Calculated properties

Calculations on Ca2InN [Cmcm] with r²SCAN+rVV10 yield a heat of formation of -0.87 eV/atom.
With r²SCAN+rVV10, we obtain for Cd$_4$AsSe$_2$Cl [Pm, monoclinic] a heat of formation of -0.62 eV/atom.
Calculations on Y$_2$Zn$_{17}$ [R$\bar{3}$m, rhombohedral] with r²SCAN yield a heat of formation of -0.28 eV/atom. As measured, Y2Zn17 (R-3m) has a formation enthalpy of -533 kJ/mol (298 K, Zn vapour pressure).
With r²SCAN, we obtain for MoO2Cl2·H2O [P21/m] a heat of formation of -1.41 eV/atom. In the lab, MoO2Cl2(H2O) (phase not stated) shows a formation enthalpy of -245.4 kcal/mol, or -1.33 eV/atom (298 K).
With r²SCAN, we obtain for NaTl$_2$GaF$_6$ [Fm$\bar{3}$m, cubic] a heat of formation of -2.62 eV/atom.
With r²SCAN+rVV10, we obtain for CuI [Cmcm, orthorhombic] a heat of formation of -0.11 eV/atom. In experiments on CuI (F-43m), the formation enthalpy is -67.8 kJ/mol, or -0.351 eV/atom (298.15 K).
Calculations on LiMgPdAl [F$\bar{4}$3m, cubic] with r²SCAN yield a heat of formation of -0.57 eV/atom.
Calculations on ReAlSi [I4mm] with r²SCAN+rVV10 yield a heat of formation of -0.51 eV/atom.